Computed values

* BaAlGeH (P3m1, No. 156), ε = -2.25% along [0001], all other strain components zero: PBE0@PBE theoretical Eg^dir 2.173 eV
* Sr2ZrSnO6 (I4/m): LDA (VWN) theoretical Eg^dir 4.037 eV
* Li2GaAlO4 (C2/m), +3% biaxial strain in the (010) plane, other dimensions held: HSE06@PBE theoretical Eg^dir 6.265 eV
* InAlN2 (R3m, No. 160): RPBE theoretical Eg^dir 0.798 eV [expt.: Al0.5In0.5N (alloy, wurtzite, P63mc): optical gap = 2.56 eV (film, sputtered on sapphire, degenerate n-type 10^20-10^21 cm-3, Burstein-Moss shifted)]
* rock salt TlBr (Fm-3m, No. 225), uniaxial strain ∥ [001]: +2.4%: GW (G0W0@LDA) theoretical Eg^dir 3.212 eV [expt.: unstrained TlBr (Pm-3m): smallest direct gap = 3.05 eV (optical)]
* Ca3PF3 (Pm-3m, No. 221): HSE06@PBE theoretical Eg^dir 3.431 eV
* In3GaP4 (Cm, No. 8), uniaxial strain ∥ [001]: -0.5%: GLLB-SC theoretical Eg^dir 1.391 eV [expt.: In0.75Ga0.25P (P63mc): band gap = 1.6 eV (nanostructure, 10 K, photoluminescence assigned to band-to-band emission)]
* SbBN2 (P-3m1, No. 164), in the AlBN2 lattice: rev-vdW-DF2 theoretical Eg^dir 0.860 eV
* Cd6Se5Te (Cm, No. 8): DFT-LDA (remark: doubtful: the gap is so narrow that the bands may be crossed or inverted) theoretical Eg^dir 0.144 eV
* SnAl2SiO6 (R3, No. 146): GGA-PBEsol theoretical Eg^dir 2.312 eV
* fluorite CdF2 (Fm-3m): GW (G0W0@PBE) theoretical Eg^dir 5.930 eV [expt.: smallest direct gap = 8.4 eV]
* willemite-II Si3N4: HSE06@PBE theoretical Eg^dir 5.676 eV [expt.: Si3N4 (cubic spinel, Fd-3m): band gap = 4.8 eV (powder, soft X-ray absorption and emission spectroscopy)]
* In3GaTe2Se2 (P3m1, No. 156): HSE03 theoretical Eg^dir 0.666 eV
* wurtzite AlP (P63mc): GW (G0W0@PBE) theoretical Eg^dir 3.291 eV [expt.: AlP (zincblende, F-43m): smallest direct gap = 3.62 eV (298 K)]
* RbKNb2O6 (P4/mmm, No. 123), uniaxial strain ∥ [001]: +0.8%: B3LYP theoretical Eg^dir 3.187 eV
* Ga2AlN3 (P63mc, No. 186), -3% equibiaxial strain in (10-10), other strain components zero: HSE06@PBE theoretical Eg^dir 4.293 eV [expt.: Ga2AlN3 (alloy, P63mc): band gap = 4.09 eV (film, photoluminescence peak)]
* Pb2SSe, sheet, +1% uniaxial strain in its plane, at right angles to a shortest lattice vector: HSE06@PBE theoretical Eg^dir 1.907 eV
* InGaSSe (R3m, No. 160), uniaxial strain ∥ [11-20]: +1.5%: r²SCAN+rVV10 theoretical Eg^dir 1.140 eV
* NaSbTe2 (P3m1, No. 156): GW (G0W0@PBE) theoretical Eg^dir 0.616 eV [expt.: NaSbTe2 (alloy, Fm-3m): band gap = 0.47 eV]
* In3AlN4 (C2/m, No. 12), uniaxial strain ∥ [010]: +2%: HSE06@PBE theoretical Eg^dir 1.481 eV
* GeSi3O8 (Cmmm, No. 65): r²SCAN+rVV10 theoretical Eg^dir 4.955 eV
* Mg3Cd4SeTe6 (Cm, No. 8), (001)-plane biaxial strain: +1%: HSE06@PBE theoretical Eg^dir 2.013 eV
* GaAl2As3 (P3m1, No. 156), in the GaAl2P3 lattice: GW (G0W0@PBE) theoretical Eg^dir 2.514 eV
* Ga4TeSe3 (P3m1, No. 156): DFT-LDA theoretical Eg^dir 0.270 eV